First-principles data

When rhombohedral TiBiSc2O6 (R32) (at 6 GPa) is calculated with PBE, the magnetic moment is 0.08 μB per atom.
When Ag<sub>2</sub>TaNbO<sub>6</sub> (R-3) (+2% axial strain in the [0001] direction) is calculated with PBE, the calculated minimum direct band gap is 1.498 eV.
We ran PBE on La<sub>2</sub>CoTiO<sub>6</sub> (P4/mmm) and found that its density of states N(E) averaged over approximately E<sub>F</sub> ± 0.2 eV is 0.160 states/eV per atom, its spin polarisation near the Fermi level is 6.80 % and its highest spin magnetic moment among all atomic sites is 0.618 μB. Measurements on La2CoTiO6 (P21/c) find an ordered moment of 2.88 μB (for Co, 1.5 K, neutron powder diffraction).
When KInP<sub>2</sub>S<sub>7</sub> (C2) (-2.25% biaxial strain in (001), no Poisson relaxation) is calculated with PBEsol, the mean nearest-neighbor separation is 2.195 Å, the distance from potassium to the closest atom in its first coordination shell is 3.301 Å and the longest K–neighbour distance in the first coordination sphere is 3.463 Å.
When ThBi<sub>2</sub> (P4/nmm) (under 4 GPa pressure) is calculated with r2SCAN, the calculated band gap E<sub>g</sub> is 0.00 eV.
When TiCuAl<sub>4</sub> (Amm2) (+0.5% (001) biaxial strain) is calculated with PBE, the volume per atom is 15.3 A^3/atom.
We ran PET-MAD-S 1.6 (machine-learned potential) on SnPbSe<sub>2</sub> (R-3m) (-3.6% (10-10) biaxial strain) and found that its elastic strain energy is 16.13 meV/atom and its avg. in-plane stress (+ = tension) is -2.561 GPa.
When rhombohedral perovskite KNbO<sub>3</sub> (initially R3m) is calculated with SevenNet-0 (machine-learned potential), the volume per atom is 13.7 A^3/atom. As measured, KNbO3 (P4mm) has a volume of 12.98 Å³/atom (diffraction).
We ran PBE on CdGeP<sub>2</sub> (P-4m2) (under 2 GPa pressure) and found that its lowest optical-branch frequency at the BZ center (negative for an imaginary mode) is 62.92 cm-1.
We ran TPSS on Ti<sub>5</sub>S<sub>8</sub> (C2/m) (-1.2% (001) biaxial strain) and found that its density of states N(E) averaged over approximately E<sub>F</sub> ± 0.4 eV is 0.542 states/eV per atom.
When a sheet of Cr4S3OBr4 is calculated with PBEsol (remark: doubtful), the EA is 5.25 eV.
We ran PBE+rVV10L on KMgScN<sub>2</sub> (P-4m2) and found that its lowest optical-branch frequency at the BZ center (negative for an imaginary mode) is 54.17 cm-1.
When ZnSnN<sub>2</sub> (Ima2) (constrained to the ZnGeN<sub>2</sub> lattice) is calculated with r2SCAN (remark: doubtful), the density of states N(E) averaged over approximately E<sub>F</sub> ± 0.2 eV is 0.072 states/eV per atom.
We ran HSE06@PBE on a 2D slab of ordered W<sub>0.5</sub>Mo<sub>0.5</sub>Te<sub>2</sub> and found that its ionization potential (IP) is 4.88 eV.
When a 2D slab of AuAlSe<sub>2</sub> (both in-plane lattice constants changed by +1.5%) is calculated with PBE (remark: doubtful), the EA is 4.66 eV.
We ran r2SCAN+D3(BJ)-ATM on InAl2P2Sb (P3m1) and found that its volume per atom is 24.7 A^3/atom.
When Mg<sub>4</sub>CdZnO<sub>6</sub> (P2/m) is calculated with SevenNet-0+D3(BJ) (machine-learned potential), the formation energy from the elements is -2.29 eV per atom.
We ran r2SCAN on Ga5Sc3N8 (P3m1) and found that its conduction-band effective mass is 0.23 m0.
We ran PBEsol on Mo<sub>3</sub>Ru<sub>3</sub>Al<sub>5</sub> (Cm) (+2.4% biaxial strain in (001), no Poisson relaxation) and found that its density of states N(E) averaged over approximately E<sub>F</sub> ± 0.4 eV is 0.761 states/eV per atom, its elastic strain energy is 17.89 meV/atom and its avg. in-plane stress (+ = tension) is 7.774 GPa.
We ran revTPSS on Ta<sub>3</sub>HfC<sub>2</sub> (P6<sub>3</sub>/mmc) and found that its density of states N(E) averaged over approximately E<sub>F</sub> ± 0.4 eV is 0.579 states/eV per atom.
When Y<sub>3</sub>AlO<sub>6</sub> (R3) is calculated with LDA (remark: doubtful: it includes the strain energy of another functional's geometry), the formation energy from the elements is -3.70 eV per atom.
When PbIn<sub>2</sub>ZrO<sub>6</sub> (R32) is calculated with PBE, the conduction-band effective mass is 0.91 m0.
When MgScSe<sub>2</sub>I (I-4m2) is calculated with PBE, the volume per atom is 30.2 A^3/atom.
We ran PBE on MgGeN2 (R3m) (remark: doubtful: the gap is so narrow that the bands may be inverted) and found that its hole effective mass (harmonic mean over directions) is 0.363 m0.
We ran PET-OMAD-S (machine-learned potential) on Ba<sub>2</sub>AuSbTe<sub>4</sub> (Pmmm) (remark: without LO-TO splitting) and found that its highest phonon wavenumber at q = 0 (without LO–TO splitting) is 167 cm-1.
When MnFeCo<sub>4</sub>Ni<sub>2</sub> (P3m1) (+2% biaxial strain in (0001), no Poisson relaxation) is calculated with PET-OMat-S (machine-learned potential), the elastic strain energy is 11.79 meV/atom and the avg. in-plane stress (+ = tension) is 8.136 GPa.
When ordered In<sub>0.5</sub>Ga<sub>0.5</sub>Sb (P3m1) (+1% axial strain in the [1-100] direction) is calculated with PBE, the mean ε<sub>trans</sub> is -0.229 %.
When CdZn<sub>2</sub>O<sub>3</sub> (P6<sub>3</sub>mc) (+1.6% axial strain in the [0001] direction) is calculated with PET-OMAD-S (machine-learned potential), the lowest optical-branch frequency at the BZ center (negative for an imaginary mode) is 29.19 cm-1.
When ordered Ga<sub>0.2</sub>Al<sub>0.8</sub>Sb (R3m) (-0.75% (0001) biaxial strain) is calculated with PET-OMAD-S (machine-learned potential), the volume per atom is 28.7 A^3/atom.
When PbTiO2Se (P4mm) is calculated with HSE06, the calculated minimum direct band gap is 1.897 eV.
When In<sub>2</sub>AlSb<sub>3</sub> (I-4m2) is calculated with PET-MAD-S 1.6 (machine-learned potential), the arithmetic mean of the Voigt and Reuss shear moduli is 22.57 GPa, the VRH Young's modulus is 58.09 GPa, the C<sub>11</sub> is 80.54 GPa, the C<sub>12</sub> is 20.62 GPa, the C<sub>13</sub> is 35.62 GPa and the C<sub>33</sub> is 64.27 GPa.
When a 2D slab of ordered W<sub>0.5</sub>Mo<sub>0.5</sub>O<sub>3</sub> is calculated with HSEsol (remark: doubtful), the ionization potential (IP) is 9.37 eV.